Simulation summary

PBEsol predicts that F4 K1 Na1 Ni1 [I4mm] (uniaxially strained by -2% along [110]) has a volume of 13.7 Å³ per atom.

LDA+U gives Cu2O [Pn-3m] (+1.5% uniaxial strain along [001]) a volume of 12.3 Å³ per atom. Experiment gives unstrained Cu2O (Pn-3m) a volume of 12.96 Å³/atom (diffraction).